{"compound": "tetragonal HfZrV2N4", "space_group": "No. 123", "method": "HSEsol", "calculated E_g [eV]": 0.00}
{"compound": "tetragonal Pt3Ga", "space_group": "No. 140", "method": "LAK", "average DOS within approximately ±0.4 eV of the Fermi level [states/eV per atom]": 0.504}
{"compound": "L10 PtZn", "method": "DFT-LDA", "in-plane ρλ product [10⁻¹⁶ Ω m²]": 12.49, "ρλ product along [001] [10⁻¹⁶ Ω m²]": 7.592}
{"compound": "antifluorite Na2S", "space_group": "Fm-3m", "system": "+1.5% biaxial strain in the (110) plane", "method": "GGA-PBEsol", "isotropic aggregate V_P [km/s]": 5.246, "transverse wave speed c_T in a polycrystalline solid [km/s]": 3.103, "Θ_D (elastic) [K]": 358.2}
{"compound": "L21 ScCu2In", "method": "GGA-PBEsol", "average volume per atom [Å³ per atom]": 15.8, "experiment": "volume = 16.09 Å³/atom (diffraction)"}
{"compound": "tetragonal GaAlSb2", "space_group": "No. 115", "method": "GGA-PBE", "calculated E_g (direct) [eV]": 0.397}
{"compound": "Cu2O", "space_group": "Pn-3m", "system": "at 8 GPa", "method": "GGA-PBEsol", "remark": "without LO-TO splitting", "highest phonon wavenumber at q = 0 (without LO–TO splitting) [1/cm]": 714, "experiment": "Cu2O (Pn-3m) at ambient pressure: highest zone-centre phonon = 79 meV (Γ4- (Γ15-) mode)"}
{"compound": "2H-SiGe", "system": "(0001)-plane biaxial strain: -1.6%", "method": "HSE06@PBE", "calculated E_g (direct) [eV]": 1.384}